DFT results

Within GFN1-xTB (tight binding), SnSi4C3Ge2 (R3m) (at 6 GPa) is found to have a volume per atom of 15.1 Å^3/atom.
Ge2 Sb1 Sc1 Te5 (P3m1, #156) (uniaxially strained by -0.8% along [1-100]) was studied in rev-vdW-DF2, where its computed electronic band gap equals 0.39 eV.
Within PET-OMat-S (machine-learned potential), Al1 Co1 (P4/nmm, #129) is found to have a volume per atom of 12.5 Å^3/atom.
Within HSE06@PBE, Hf3SnO8 (P-43m) is found to have a computed Eg (direct) of 5.531 eV.
Se3 Te1 W2 (P3m1, #156) was studied in GW (G₀W₀@PBE) (remark: doubtful), where its computed electronic band gap equals 1.13 eV.
Al6 Ba1 Hf1 Ni4 (P6/mmm, #191) (ε_biax = -2.4% in the (0001) plane) was studied in DFT-PBEsol, where its DOS within ~0.4 eV of EF equals 0.542 states/eV per atom, its energy relative to the unstrained structure equals 12.45 meV per atom and its mean in-plane stress (negative in compression) equals -5.484 GPa.
Within WC, N2 Sc1 Y1 (P4/mmm, #123) (applied [001]–[110] shear of +3.6%) (remark: without LO-TO splitting) is found to have an ω_max(Γ) of 526 cm-1.
Measurements on Si3N4 (Fd-3m) find a formation enthalpy of -776 kJ/mol (powder, oxide melt drop solution calorimetry). Within AM05, cubic Si3N4 is found to have a formation energy from the elements of -1.23 eV per atom.
Experimentally, In1 S1 (Pnnm) has a volume of 23.29 Å³/atom (diffraction). In1 S1 (P-6m2, #187) was studied in r2SCAN+rVV10, where its volume per atom equals 26.3 Å^3/atom.
Within PET-OMat-S+D3(BJ) (machine-learned potential), Hf1 Se4 Zr1 (P-3m1, #164) (ε_biax = +2.25% in the (0001) plane) is found to have a frequency of the lowest Γ-point optical mode (negative values denote imaginary frequencies) of 27.90 cm-1.
Within PET-OMat-S (machine-learned potential), spinel NiCo2S4 (ε_biax = -3.6% in the (110) plane) is found to have a volume per atom of 13.9 Å^3/atom.
Within revPBE, TiGeSi (F222) is found to have a formation energy from the elements of -0.43 eV per atom.
In the lab, NaTaO3 (Pnma) shows a static permittivity of 113.8 (polycrystal, microwave measurement at 3.52 GHz). Within DFT-PBEsol, orthorhombic NaTaO3 (Pnma) (remark: doubtful) is found to have an ε(0) of 152.5.
In experiments on WO3 (P4/nmm), the volume is 13.83 Å³/atom (diffraction). Within PET-OMAD-S (machine-learned potential), WO3 (P21/c) is found to have a volume per atom of 13.7 Å^3/atom.
C1 Ge1 Sn6 (Cm, #8) was studied in LAK, where its DOS within ~0.2 eV of EF equals 0.162 states/eV per atom.
Within optB88-vdW, Pb1 S1 Se1 Sn1 (R3m, #160) (ε_biax = +2% in the (0001) plane) is found to have a volume per atom of 29.0 Å^3/atom.